DFT results

Q: What does GGA-PBEsol give for Tb2B (space group R-3m)?
A: The near-Fermi-level density of states (DOS, window half-width ≈ 0.2 eV) is 4.560 states/eV per atom, the mean Fermi velocity ⟨vF⟩ is 0.649 10⁵ m/s, the spin polarization around the Fermi energy is -71.47 %, the Voigt–Reuss–Hill shear modulus is 12.20 GPa, the Hill-averaged Young's modulus is 32.59 GPa and the elastic constant C11 is 48.50 GPa.

Q: What does OFR2 give for TiNiCuIn (space group F-43m, no. 216)?
A: The near-Fermi-level density of states (DOS, window half-width ≈ 0.2 eV) is 0.508 states/eV per atom and the mean Fermi velocity ⟨vF⟩ is 3.290 10⁵ m/s.

Q: What does HSE06+D3(BJ) give for La4AsPI4 (space group C2/m, no. 12)?
A: The near-Fermi-level density of states (DOS, window half-width ≈ 0.2 eV) is 0.273 states/eV per atom.

Task: estimate the WC result for Hf4PdAg (space group Cmmm, no. 65).
Answer: near-Fermi-level density of states (DOS, window half-width ≈ 0.2 eV) 0.519 states/eV per atom

Q: What does TPSS give for YZrInGa (space group P4mm, no. 99) (in the ScZrInGa lattice)?
A: The near-Fermi-level density of states (DOS, window half-width ≈ 0.2 eV) is 0.833 states/eV per atom.

Task: estimate the r2SCAN meta-GGA result for Ta4Cr3 (space group P6/mmm, no. 191).
Answer: near-Fermi-level density of states (DOS, window half-width ≈ 0.2 eV) 0.700 states/eV per atom

Task: estimate the r2SCAN meta-GGA result for W3Fe (space group Cmmm).
Answer: near-Fermi-level density of states (DOS, window half-width ≈ 0.2 eV) 0.512 states/eV per atom, mean Fermi velocity ⟨vF⟩ 5.924 10⁵ m/s, spin polarization around the Fermi energy 21.17 % and maximum spin magnetic moment on a single atom 2.635 μB

Q: What does HSE06 hybrid DFT give for TiIn3 (space group I4/mmm)?
A: The near-Fermi-level density of states (DOS, window half-width ≈ 0.2 eV) is 0.371 states/eV per atom, the mean Fermi velocity ⟨vF⟩ is 6.207 10⁵ m/s, the Voigt–Reuss–Hill shear modulus is 46.06 GPa, the Hill-averaged Young's modulus is 116.8 GPa, the elastic constant C11 is 137.3 GPa and the elastic constant C12 is 79.33 GPa.

Q: What does HSEsol give for Y2HfIn2 (space group Immm)?
A: The near-Fermi-level density of states (DOS, window half-width ≈ 0.2 eV) is 0.896 states/eV per atom.

Task: estimate the BEEF-vdW result for Mn2AlB2 MAB phase (space group Cmmm, no. 65) (+3% biaxial strain parallel to (001), zero out-of-plane strain).
Answer: near-Fermi-level density of states (DOS, window half-width ≈ 0.2 eV) 0.519 states/eV per atom, spin polarization around the Fermi energy 29.11 %, maximum spin magnetic moment on a single atom 0.528 μB, E_strained − E_unstrained 26.73 meV per atom and average in-plane normal stress (+ tensile, − compressive) 14.67 GPa
When unstrained Mn2AlB2 (Cmmm) is measured, the ordered moment is 0.71 μB (for Mn, 1.6 K, neutron powder diffraction).

Task: estimate the DFT-LDA result for MgCu2B2 (space group I4/mmm, no. 139).
Answer: near-Fermi-level density of states (DOS, window half-width ≈ 0.2 eV) 0.352 states/eV per atom

Q: What does LAK give for La2RuAgC (space group P4/mmm, no. 123)?
A: The near-Fermi-level density of states (DOS, window half-width ≈ 0.2 eV) is 0.508 states/eV per atom.

Task: estimate the rSCAN result for TaCo2As2 (space group P-3m1) (on the lattice of TaCo2P2).
Answer: near-Fermi-level density of states (DOS, window half-width ≈ 0.2 eV) 0.481 states/eV per atom

Q: What does HSE06 hybrid DFT give for ordered Sn0.625Ge0.375 (space group P1, no. 1)?
A: The near-Fermi-level density of states (DOS, window half-width ≈ 0.2 eV) is 0.109 states/eV per atom.

Q: What does r²SCAN+rVV10 give for Ni2CuIn4 (space group I4/mmm, no. 139) (remark: doubtful)?
A: The near-Fermi-level density of states (DOS, window half-width ≈ 0.2 eV) is 0.363 states/eV per atom.

Task: estimate the r²SCAN+D3(BJ) result for ordered Hf0.5Zr0.5S1.5Te0.5 (space group P3m1, no. 156).
Answer: near-Fermi-level density of states (DOS, window half-width ≈ 0.2 eV) 0.189 states/eV per atom